Computed values

[GW (G₀W₀@r²SCAN)] Ba₄Zr₃Se₁₀ (space group No. 139): calculated minimum vertical band gap = 1.067 eV
[PBEsol] Sc₃Ag₂In (space group No. 123): density of states within about 0.2 eV of the Fermi energy = 0.886 states/eV per atom, Hill shear modulus = 35.39 GPa, E_VRH = 93.32 GPa, elastic stiffness coefficient c11 = 113.8 GPa, elastic stiffness coefficient c12 = 66.58 GPa, elastic stiffness coefficient c13 = 76.56 GPa
[r²SCAN] L10 TiIr, -2.4% uniaxial strain along [001] (remark: doubtful): strain energy per atom = 6.463 meV/atom
[PBEsol] Ag₃Rh₃Ni₆Al₄ (space group No. 8): average volume per atom = 12.9 Å^3/atom
[PET-OMat-S+D3(BJ) (machine-learned potential)] K2NiF4-type Ca₂SiO₄, at 8 GPa: average volume per atom = 10.2 Å^3/atom [expt.: Ca2SiO4 (P21/c) at ambient pressure: volume 12.32 Å³/atom (diffraction)]
[PET-MAD-S 1.6 (machine-learned potential)] Hg₃Zn₃SeTe₅ (space group No. 156): elastic stiffness coefficient c44 = 15.36 GPa, ν_VRH = 0.325, speed of sound (longitudinal, polycrystalline) = 3.139 km s⁻¹, aggregate shear-wave velocity V_S = 1.600 km s⁻¹, Debye characteristic temperature from elastic data = 170.0 K
[PBEsol] Ni₃Se₂ (space group No. 63), on the lattice of Ni3S2: density of states within about 0.2 eV of the Fermi energy = 0.636 states/eV per atom
[SevenNet-0 (machine-learned potential)] Zn3InBiSe6 (space group R3) (remark: without LO-TO splitting): ω_max(Γ) = 197 cm^-1
[PET-OMat-S (machine-learned potential)] LiCuAg₃Zn₄ (space group No. 44), +1.5% biaxial strain in the (010) plane, other dimensions held: strain energy per atom = 3.606 meV/atom, ⟨σ_∥⟩ (tension positive) = 2.412 GPa
[rMS-RPBEl] Ba₄Al₆O₁₂Te (space group No. 217) (remark: doubtful): hole effective mass (harmonic mean over directions) = 2.395 m_0
[r²SCAN+D3(BJ)] TaS₂ (space group No. 166), +1% uniaxial strain along [0001]: mean lateral strain ε_lat = -0.039 %
[PBEsol+DMFT] Heusler MnCo₂Sn, +3% uniaxial strain along [110], other dimensions held: maximum long-time d-shell magnetic moment in the paramagnetic phase = 3.553 μB, largest instantaneous d-shell magnetic moment = 3.703 μB
[PBEsol+DMFT] FeCo3Pt3 (space group Cm): maximum long-time d-shell magnetic moment in the paramagnetic phase = 2.428 μB, largest instantaneous d-shell magnetic moment = 2.724 μB
[MACE-MPA-0 (machine-learned potential)] Ni₄In₃ (space group No. 139) (remark: doubtful: it relaxed to a cell whose proportions differ from the given one's by over 8%; without LO-TO splitting): ω_max(Γ) = 176 cm^-1
[BLYP] La2Ni3ZnSb4 (space group P-4m2), +1% uniaxial strain along [110] (remark: doubtful: the average over energy may be far from the value at the Fermi level itself, and can even change the other way): density of states within about 0.2 eV of the Fermi energy = 0.410 states/eV per atom
[SevenNet-0 (machine-learned potential)] Mo2CrRuN4 (space group P3m1): average volume per atom = 9.7 Å^3/atom
[PET-OMat-S (machine-learned potential)] KCu₄As₃ (space group No. 123): Hill shear modulus = 17.12 GPa, E_VRH = 45.10 GPa, elastic stiffness coefficient c11 = 75.47 GPa, elastic stiffness coefficient c12 = 24.69 GPa, elastic stiffness coefficient c13 = 31.80 GPa, elastic stiffness coefficient c33 = 47.98 GPa
[rev-vdW-DF2] Ta₂Te₃ (space group No. 12): density of states within about 0.2 eV of the Fermi energy = 0.468 states/eV per atom
[PBEsol] Hf2W2N3 (space group Imm2), -3% biaxial strain in the (010) plane: average volume per atom = 11.2 Å^3/atom
[MACE-MPA-0 (machine-learned potential)] Sr₂CaRuO₆ (space group No. 87), -2.4% biaxial strain in the (001) plane, other dimensions held: strain energy per atom = 13.32 meV/atom, ⟨σ_∥⟩ (tension positive) = -6.618 GPa
[r²SCAN+rVV10] Nb₃Ru₅Ir₄ (space group No. 47): average volume per atom = 14.5 Å^3/atom
[EV93] PtCo2CuRuAl5 (space group Cm), -1.5% uniaxial strain along [010]: density of states within about 0.2 eV of the Fermi energy = 0.580 states/eV per atom
[SCAN] AgCu₃Al₃ (space group No. 160): density of states within about 0.2 eV of the Fermi energy = 0.283 states/eV per atom
[PBEsol+D3(BJ)] Al₄GaNP₄ (space group No. 44): m_e* = 0.19 m_0
[SG4] Ti₂Ta₃V₃ (space group No. 71): average volume per atom = 15.7 Å^3/atom
[rev-vdW-DF2] Ga2S2ClI (space group Pmm2), on the lattice of Cr2S2ClI: mean nearest-neighbor separation = 2.446 angstrom, mean Ga-site bond distance (CN = 6) = 2.476 angstrom
[PBEsol+SOC] Li₅IrO₄ (space group No. 12): highest spin magnetic moment among all atomic sites = 0.502 μB, magnitude of the largest atomic orbital magnetic moment = 0.227 μB
[HSEsol] Pt₂ZnAl₂ (space group No. 164), at 8 GPa: density of states within about 0.2 eV of the Fermi energy = 0.245 states/eV per atom, Hill shear modulus = 75.26 GPa, E_VRH = 201.1 GPa, elastic stiffness coefficient c11 = 294.3 GPa, elastic stiffness coefficient c12 = 154.9 GPa, elastic stiffness coefficient c13 = 149.2 GPa
[MS0] Na4Ga3Ge (space group Pmm2) (remark: doubtful: it includes the strain energy of another functional's geometry): formation enthalpy = 0.01 eV atom⁻¹
[MEAM (force field)] Fe5Mn3 (space group I4/mmm): average volume per atom = 11.9 Å^3/atom
[mBEEF] GaS (space group No. 166), at 4 GPa: hole effective mass (harmonic mean over directions) = 0.408 m_0
[r²SCAN+D3(BJ)] C₁₀H₄Cl₂N₄Se₄ (space group No. 14), on the lattice of C10H4Cl2N4S4: calculated bandgap energy = 1.19 eV